orthorhombic MnCs2O3 (Imma, orthorhombic)
functional: r²SCAN+U
magnetic moment: 0.0 μ_B/atom

Rb2Lu3AuO6 (R-3m)
functional: r²SCAN
ion-clamped dielectric constant (r²SCAN): 4.10

monoclinic PdFeCu3O8 (Cm, monoclinic)
functional: r²SCAN
ΔE_f: -0.7 eV per atom

tetragonal Co2LuB2 (I4/mmm, tetragonal)
functional: r²SCAN
V/N: 11 Å³ per atom

KMnCrBr6 (Pc)
functional: r²SCAN+U
max. atomic moment: 4.53 μ_B
J_s: 0.36 T
lowest energy among non-FM spin configurations, referenced to FM: 16 meV per magnetic atom

monoclinic LuAgLi2Cl6 (C2/m, monoclinic)
functional: HSE
computed minimum direct band gap: 5.37 eV

CrSbF8 (C2/c)
functional: r²SCAN+U+rVV10
remark: the magnetic order is undecided
max. atomic moment: 2.41 μ_B
J_s: 0.21 T
lowest energy among non-FM spin configurations, referenced to FM: 0.0 meV per magnetic atom

orthorhombic VNa2KO4 (Pmn21, orthorhombic)
functional: GGA-PBE
magnetic moment: 0.0 μ_B/atom

Ba2TiReO6 (P4/mmm)
functional: r²SCAN
ΔE_f: -2.9 eV per atom

orthorhombic Mn2Mg3Li2N4 (Pmm2, orthorhombic)
functional: r²SCAN
ΔE_f: -0.6 eV per atom

monoclinic AcAsSe (P21/m, monoclinic)
functional: r²SCAN+rVV10
magnetic moment: 0.0 μ_B/atom

orthorhombic U3Sb4Te2 (Immm, orthorhombic)
functional: GGA-PBE
theoretical density: 9.11 g/cm^3
formation energy ΔE_cp relative to the most competing phases: 140 meV per atom
cohesive energy E_c: 4.15 eV per atom
Fermi-level density of states: 1.52 per eV per atom

hexagonal Sn3Ti5Li (P-62m, hexagonal)
functional: GGA-PBE
ΔE_f: -0.3 eV per atom

orthorhombic CoLaO3 (Pbam, orthorhombic)
functional: r²SCAN+U
V/N: 12 Å³ per atom
experiment: CoLaO3 (Pm-3m): volume 11.15 Å³/atom (diffraction)

tetragonal CrSmO4 (I41/amd, tetragonal)
functional: GGA-PBE
theoretical density: 5.19 g/cm^3
formation energy ΔE_cp relative to the most competing phases: -47 meV per atom
Fermi-level density of states: 0.82 per eV per atom

rhombohedral YLiTe2 (R-3m, rhombohedral)
functional: DD-r²SCANH with spin-orbit coupling
DD-r²SCANH E_g(min. direct) − E_g(fundamental): 1.23 eV